[r2SCAN meta-GGA] MgLa2Y in P4mm: lattice constant a = 3.776 Å, lattice constant c = 9.213 Å, density = 4.944 g/cm³, mean distance to the nearest neighbour = 3.425 Å
[r2SCAN meta-GGA] Na2LiAg3C6 in R32, No. 155, +2.25% strain applied along the [11-20] axis: lattice constant a = 7.143 Å, lattice constant c = 15.87 Å, density = 3.128 g/cm³, mean distance to the nearest neighbour = 1.749 Å, shortest distance from Na to its first shell of neighbours = 2.578 Å, longest distance from Na to its first shell of neighbours = 2.598 Å
[DFT (PBEsol)] As2Te5 in Fdd2, No. 43: lattice constant a = 11.63 Å, lattice constant b = 25.54 Å, lattice constant c = 6.993 Å, density = 5.036 g/cm³, mean distance to the nearest neighbour = 2.650 Å
[DFT (PBEsol)] rock-salt lithium hydride: lattice constant a = 3.974 Å, density = 0.841 g/cm³, mean distance to the nearest neighbour = 1.987 Å, mean distance from H to its 6 nearest neighbours = 1.987 Å [experiment: a = 4.086 Å (NaCl type), density = 0.78 g/cm³ (cubic, 298 K)]
[r2SCAN meta-GGA] arsenopyrite iron arsenide sulfide: lattice constant a = 5.697 Å, lattice constant b = 5.643 Å, lattice constant c = 5.715 Å, density = 6.338 g/cm³, mean distance to the nearest neighbour = 2.242 Å, β of the conventional cell = 111.7 ° [experiment: a = 5.761, b = 5.684, c = 5.767 Å (single crystal, 298 K, single-crystal X-ray diffraction, on the paper's own axes), density = 6.07 g/cm³ (arsenopyrite, specific gravity)]
[r2SCAN meta-GGA] lithium metagallate in I-42d, No. 122: lattice constant a = 4.448 Å, lattice constant c = 8.698 Å, density = 4.195 g/cm³, mean distance to the nearest neighbour = 1.886 Å [experiment: LiGaO2 (phase not stated): density = 4187 kg/m³ (single crystal, orthorhombic 2mm)]
[r2SCAN meta-GGA] AgAl3 in P4/nmm, No. 129: lattice constant a = 2.858 Å, lattice constant c = 15.92 Å, density = 4.821 g/cm³, mean distance to the nearest neighbour = 2.827 Å
[DFT (PBEsol)] CsSnGaF6 in P1, No. 1, -3.6% strain applied along the [001] axis: lattice constant a = 5.669 Å, lattice constant b = 5.743 Å, lattice constant c = 5.603 Å, density = 4.482 g/cm³, longest distance from F to its first shell of neighbours = 2.209 Å, mean transverse strain = 0.726 %
[HSE06+D3] HP1-SiS2 in P21/c, at 2 GPa: lattice constant a = 6.042 Å, lattice constant b = 7.610 Å, lattice constant c = 5.772 Å, density = 2.384 g/cm³, mean distance to the nearest neighbour = 2.115 Å, shortest distance from Si to its first shell of neighbours = 2.113 Å [experiment: SiS2 (Ibam) at ambient pressure: density = 2020 kg/m³ (298 K)]
[r²SCAN+D3(BJ)] HfZr2Se6 in P-31m, No. 162: lattice constant a = 6.536 Å, lattice constant c = 6.185 Å, density = 6.058 g/cm³, mean distance to the nearest neighbour = 2.672 Å, mean distance from Se to its 3 nearest neighbours = 2.682 Å
[r²SCAN+D3(BJ)] GaAlSeS in P3m1, No. 156, -1% (0001) biaxial strain: lattice constant a = 3.630 Å, lattice constant c = 7.983 Å, density = 3.786 g/cm³, mean distance to the nearest neighbour = 2.373 Å, shortest distance from Se to its first shell of neighbours = 2.429 Å, longest distance from Se to its first shell of neighbours = 2.429 Å
[r2SCAN meta-GGA] TiCoAl5 in P4/mmm: lattice constant a = 4.029 Å, lattice constant c = 6.496 Å, density = 3.806 g/cm³, mean distance to the nearest neighbour = 2.513 Å
[HSE06+D3] BSeCl in Amm2, No. 38, +2% strain applied along the [010] axis: lattice constant a = 3.202 Å, lattice constant b = 7.717 Å, lattice constant c = 6.502 Å, density = 2.588 g/cm³, mean distance to the nearest neighbour = 1.799 Å, shortest distance from Se to its first shell of neighbours = 1.961 Å
[r2SCAN meta-GGA] SnGe2C in R3m, No. 160: lattice constant a = 3.781 Å, lattice constant c = 18.76 Å, density = 5.918 g/cm³, mean distance to the nearest neighbour = 2.164 Å, mean distance from Ge to its nearest neighbour = 2.186 Å
[r2SCAN meta-GGA] Sc3N2 in C2/m, No. 12: lattice constant a = 5.562 Å, lattice constant b = 3.211 Å, lattice constant c = 7.920 Å, density = 3.825 g/cm³, mean distance to the nearest neighbour = 2.198 Å, mean distance from Sc to its 3 nearest neighbours = 2.214 Å
[r2SCAN meta-GGA] Ag3Cu2In in P-6m2, No. 187: lattice constant a = 2.930 Å, lattice constant c = 13.24 Å, density = 9.541 g/cm³, mean distance to the nearest neighbour = 2.734 Å